[r²SCAN] Sc4Co2Cd2In3 (P2/m) (remark: the magnetic order is undecided): largest atomic moment = 1.26 μB, magnetisation = 0.00 T, size of the spin polarisation at Fermi level = 0.0 %, lead of parallel spins over the best other order = 0.0 meV per magnetic atom
[r2SCAN+U] Li2Ni4TeO8 (I4/mmm): density = 5.63 g/cm³, energy above competing phases = 57 meV/atom
[r2SCAN+U] NiCoO3 (R-3): volume = 9.2 Å³ per atom
[r2SCAN with independent particles and G0W0's gap] NaReO4 (I41/a), gap: G0W0, wavelength: 589, thickness: 500: electronic permittivity by independent particles = 3.44
[r²SCAN] Ta2V3Ge (P6_3/mmc): bulk modulus = 198 GPa
[HSE] Cs2CdGeTe4 (I-42m): theoretical least direct gap = 1.93 eV
[GGA-PBE] WFeB (P-62m), nonmagnetic calculation: formation energy = -0.36 eV per atom
[GGA-PBE] alpha-antimony trioxide: formation energy = -1.28 eV per atom [experimental value: formation enthalpy = -166.6 kcal/mol, or -1.445 eV/atom (II, octahedral, 298 K)]
[GGA-PBE] akimotoite (magnesium metasilicate): net magnetic moment = 0.00 μB per atom
[r²SCAN] BaCuBS3 (C2/m): theoretical least direct gap = 1.63 eV
[GGA-PBEsol] YPt2Al (P6_3/mmc), compare: mixture: volume in PBEsol = 18.24 Å³ per atom, formation energy in PBEsol = -1.166 eV per atom
[r2SCAN+U fit to orders, Monte Carlo] CsCoO2 (Pna2_1), transition: Néel: Néel temperature by the fit to orders = 683 K [experimental value: CsCoO2 (Cmce): Néel temperature = 423.7 K (by muon-spin relaxation)]